{"formula": "orthorhombic EuMnO3", "experimental value": "a = 5.866, b = 7.448, c = 5.34 Å (diffraction, on the paper's own axes)", "xc": "revPBE+D3", "cell parameter a [Å]": 5.427, "b lattice parameter [Å]": 7.648, "unit cell dimension c [Å]": 5.406}
{"formula": "aragonite CaCO3", "experimental value": "a = 5.743, b = 4.962, c = 7.969 Å (diffraction, on the paper's own axes)", "xc": "r2SCAN+D3", "cell parameter a [Å]": 5.657, "b lattice parameter [Å]": 4.941, "unit cell dimension c [Å]": 7.910}